First-principles data

formula, symmetry, case, theory, remark, result, measured
Cd2 S1 Se1, "R-3m, #166", -, revPBE, doubtful, density of states within about 0.2 eV of the Fermi level 0.090 states/eV per atom, -
Mo, "Im-3m, #229", -, PBE, -, volume 15.8 Å³/atom, volume = 15.58 Å³/atom (diffraction)
Ga2 S1 Se1, "P-6m2, #187", "ε_[1-100] = +2%, uniaxial", PET-OMAD-S+D3(BJ) (machine-learned potential), -, "energy relative to the unstrained cell 2.460 meV/atom; uniaxial stress, positive in tension 1.808 GPa", -
Ge3 Pt8 Si5, "Pm, #6", "biaxial ε_∥ = -0.5%, (001) plane", SevenNet-l3i5 (machine-learned potential), -, "energy relative to the unstrained cell 0.299 meV/atom; mean in-plane stress, positive in tension -0.594 GPa", -
Al1 In3 N4, "Cm, #8", "(001)-plane biaxial strain: +1.5%, cell clamped out of plane", RPBE, doubtful: the gap is so narrow that the bands may be inverted, mean electron effective mass 0.05 m_e, -
delta-TiH2, Fm-3m, -2.25% biaxial strain in the (110) plane, PET-OMat-S (machine-learned potential), -, lowest optical phonon at the zone centre (negative if imaginary) 1064 cm⁻¹, -
Ga1 S2 Tl1, -, "2D sheet, keeping the TlGaSe2 lattice", PBEsol, -, calculated band gap 0.83 eV, -
Ag1 In6 Ni5, "Pmmm, #47", +1.5% [100]/[010] shear strain, CHGNet 0.3.0 (machine-learned potential), -, energy relative to the unstrained cell 0.261 meV/atom; shear stress 0.316 GPa, -
rock-salt InN, -, -, PET-MAD-S 1.6 (machine-learned potential), -, volume 12.6 Å³/atom, InN (P63mc): volume = 15.39 Å³/atom (diffraction)
Al2 As1 P1, "R3m, #160", "biaxial ε_∥ = -0.5%, (0001) plane", GW (G0W0@PBE), -, calculated band gap 2.01 eV, -
Mg1 Se2 Zn1, "Cm, #8", "biaxial ε_∥ = -1.6%, (100) plane", r2SCAN, -, mean electron effective mass 0.18 m_e, -
YAlO3, R3m, -, HSE06, -, calculated band gap 5.61 eV, -
Sc3AlGe, Pm-3m, -, PBE, -, lowest optical phonon at the zone centre (negative if imaginary) -34.43 cm⁻¹, -
wurtzite GaP, -, -, PBEsol, -, volume 20.1 Å³/atom, GaP (F-43m): volume = 20.24 Å³/atom (diffraction)
InS, -, "sheet, on the lattice of InSe", PET-OMat-S (machine-learned potential), without LO-TO splitting, highest zone-center phonon frequency 245 cm-1, -
O2 Sn1, "P3_121, #152", -, PBEsol, -, volume 16.5 Å³/atom, O2 Sn1 (P42/mnm): volume = 11.91 Å³/atom (diffraction)